HfVH4 (R-3m), neutral hafnium on the vanadium site (Hf_V), 24-atom supercell
functional: GGA-PBE
mean outward NN displacement Δr around the defect: 0.111 angstrom
maximum atomic displacement in the host lattice: 0.128 angstrom

Au
functional: r²SCAN
average volume per atom: 18 A^3/atom
experimental value: volume 16.96 Å³/atom (diffraction)

In2SeS (R3m), sheet, 2 layers
functional: HSE06@PBE
theoretical lowest direct band-gap energy E_dir: 1.852 eV

SnPtSSe3 (P3m1), phosphorus dopant on a selenium site (P_Se) (site 1 of 3), 1/12 substitution
functional: rev-vdW-DF2
N(E) within ~0.4 eV of EF: 0.242 states/eV per atom

(110) K2NaCl3 surface (I4/mmm), 12.4-Å-thick slab
functional: DFT-LDA
VBM depth below vacuum: 6.5 eV

NaCl-type AlAs, neutral arsenic on the aluminum site (As_Al), Al-rich environment, 54 atoms per supercell
functional: GGA-PBEsol
E_f: 1.3 eV

(11-20) Al2AsBi surface (R3m), 4.3-Å-thick slab
functional: GGA-PBEsol
electron affinity (EA): 3.4 eV

(110) FeNi2Zn surface (Pmmm), 8.1-Å-thick slab
functional: GGA-PBE
work function: 4.5 eV